[HSE06 hybrid DFT] 3C-SiC (space group F-43m): calculated Eg = 2.22 eV; vs experimental value: band gap 2.2 eV (β (cubic, diamond-type))
[r2SCAN meta-GGA] 2H-AgCoO₂: calculated Eg = 1.10 eV
[r²SCAN+rVV10] LiMoS₂ (space group No. 2): calculated Eg = 1.16 eV
[HSE06 hybrid DFT] InO₄Ru (space group No. 14): calculated Eg = 1.77 eV
[G0W0 with spin-orbit coupling] Ga3AlSb4 (space group P-43m): calculated Eg = 0.91 eV
[G0W0 with spin-orbit coupling] In3AsS3 (space group Cm): calculated Eg = 1.50 eV
[r²SCAN+rVV10] Nd₂PSi (space group No. 63) (remark: 4f levels left out): calculated Eg = 0.00 eV
[HSE06 hybrid DFT] Dy₂O₇Pt₂ pyrochlore (remark: 4f levels left out): calculated Eg = 3.15 eV
[HSE06 hybrid DFT] Be₃Se₄Zn (space group No. 160): calculated Eg = 3.07 eV
[HSE06 hybrid DFT] HfNa₂O₆W (space group No. 148): calculated Eg = 3.89 eV
[HSE06 hybrid DFT] Sr3V2O8 (space group R-3m): calculated Eg = 5.40 eV; vs experimental value: band gap 3.45 eV (powder, 295 K, UV-visible diffuse reflectance)
[TASK] Rb2CdSnO4 (space group I-4): calculated Eg = 3.35 eV
[HSE06 hybrid DFT] TiVMoSe4 (space group Cm): calculated Eg = 0.32 eV
[HSE06 with spin-orbit coupling] chalcopyrite AlLiTe₂: calculated Eg = 2.88 eV
[HSE06 hybrid DFT] alpha-AgGaO2 (space group R-3m): calculated Eg = 2.03 eV; vs experimental value: band gap 2.38 eV (α, delafossite)
[HSE06 hybrid DFT] KNb₃O₈ (space group No. 59): calculated Eg = 4.19 eV; vs experimental value: KNb3O8 (Cmcm): optical gap 3.7 eV (at an unstated temperature, on a powder)
[DD-RSH-CAM with spin-orbit coupling] As₂SrZn₂ (space group No. 164): calculated Eg = 1.22 eV
[HSE06 hybrid DFT] BaLi₂SnTe₄ (space group No. 121): calculated Eg = 1.22 eV
[HSE06 hybrid DFT] Ba₃CeSe₇ (space group No. 44): calculated Eg = 1.75 eV
[r2SCAN meta-GGA] B₂Ir₃Sr (space group No. 191): calculated Eg = 0.00 eV
[r²SCAN+rVV10] As₂K₂Pd (space group No. 63): calculated Eg = 0.84 eV
[r2SCAN meta-GGA] Mg₂O₅Sr₃ (space group No. 71): calculated Eg = 1.83 eV
[HSE06 hybrid DFT] Cs₂PtS₂ (space group No. 71): calculated Eg = 2.35 eV
[DD-r²SCANH with spin-orbit coupling] AgBrHgS (space group No. 51): calculated Eg = 2.83 eV